crystal, space group, system, functional, remark, top zone-centre optical mode [1/cm], measured
SrSn5, "P6/mmm, No. 191", same cell size and shape as SrIn5, DFT-r2SCAN, without LO-TO splitting, 147, -
Cd3MnSe4, R3m, -, DFT-PBEsol, not the ground state; without LO-TO splitting, 226, -
W2Al, P-3m1, -, EAM (force field), without LO-TO splitting, 298, -
BaS, P63/mmc, -, PET-OMAD-S (machine-learned potential), without LO-TO splitting, 243, BaS (Fm-3m): highest zone-centre phonon = 150 cm⁻¹ (infrared reflection TO mode)
TiTaCu, "P4/nmm, No. 129", at 9 GPa, DFT-PBEsol, without LO-TO splitting, 281, -
C2H2O4, "P21/c, No. 14", -, rVV10, without LO-TO splitting, 2816, -
BaPtInSn2, "Imm2, No. 44", biaxially strained by +0.8% in the (001) plane, DFT-PBEsol, without LO-TO splitting, 178, -
Sr2ZnPAs, "Cmc21, No. 36", -, PET-OMat-S+D3(BJ) (machine-learned potential), without LO-TO splitting, 264, -
HfSe2, "Pbca, No. 61", -, MACE-MPA-0 (machine-learned potential), without LO-TO splitting, 193, -
AlP, "P42/mnm, No. 136", -, GFN1-xTB (tight binding), without LO-TO splitting, 396, -
ZnSiS3, "R-3, No. 148", -, SevenNet-l3i5 (machine-learned potential), without LO-TO splitting, 458, -
α-AgGaO2, R-3m, -, DFT-r2SCAN, without LO-TO splitting, 670, "highest zone-centre phonon = 674 cm⁻¹ (3-layer polytype, powder, Raman)"
Nb4Ni4SiGe3, "I4mm, No. 107", -, DFT-r2SCAN, without LO-TO splitting, 398, -
CaAu2GeS4, "I222, No. 23", -, PET-OMat-S (machine-learned potential), without LO-TO splitting, 357, -
AgSbSe, "C2/m, No. 12", same cell size and shape as AgSbTe, DFT-PBEsol, "doubtful: a control may not isolate what it is meant to, or may not be quite as described; without LO-TO splitting", 161, -
Co2AlSi, "Fm-3m, No. 225", biaxially strained by -0.8% in the (110) plane, MACE-MPA-0 (machine-learned potential), without LO-TO splitting, 378, -